First-principles data

1. ScRhIn5 (space group P4/mmm), Nb substituting for Sc, 1 in 4: DFT (r2SCAN) density of electronic states g(E) within roughly 0.4 eV on either side of the Fermi level 0.364 states/eV per atom
2. ZnMoF6 (space group R-3): r²SCAN+rVV10 total magnetic moment per atom 0.25 μB per atom
3. SrMgZn, (001) film, about 8 Å thick (on the ordered crystal's own axes), with Eu for the outermost Sr: DFT (PBEsol) workfunction 2.42 eV
4. Rh4Co (space group No. 166): MACE-MPA-0 (machine-learned potential) bulk modulus 263 GPa
5. Zr4NbN4 (space group I4/m), (100) surface, 3.5 Å film: hybrid DFT (HSE06) workfunction 2.69 eV
6. YAgSe2 (space group No. 164), (11-20) slab, 12.1-Å-thick slab: optB88-vdW IP 5.50 eV
7. RaCd2P2 (space group No. 139), (101) slab, 12.2-Å-thick slab: hybrid DFT (HSE06) theoretical band gap Eg 1.18 eV
8. Sn3Si5C2Ge6 (space group P1), neutral C vacancy (next to 4 Si), 32-atom cell, from the pure elements: DFT (r2SCAN) (remark: doubtful) ΔEf -0.01 eV
9. triclinic cupric tungstate (space group No. 2), yttrium incorporated on the tungsten sublattice (YW), substitution level 1/4: hybrid DFT (HSE06) (remark: not the ground state) theoretical electronic gap between occupied and empty levels 1.685 eV, M_tot per cell 3 Bohr magnetons, maximum site-projected spin moment 1.070 Bohr magnetons
10. Li4WO5 (space group No. 2), lead incorporated on the lithium sublattice (PbLi) (site 2 of 5), substitution level 1/16: DFT (r2SCAN) theoretical max. energy gap near EF 2.907 eV, theoretical electronic gap between occupied and empty levels 0.000 eV; vs experiment: undoped Li4WO5 (P-1): band gap = 4.12 eV (powder, UV-Vis diffuse reflectance)
11. LaRh3In4 (space group No. 229): BEEF-vdW theoretical band gap Eg 0.00 eV
12. Hf2Sn (space group No. 63): DFT (r2SCAN) ρ 12.39 g/cc, average nearest-neighbor distance ⟨dNN⟩ 2.906 Å, mean Hf–neighbor distance (11 nearest neighbors) 3.138 Å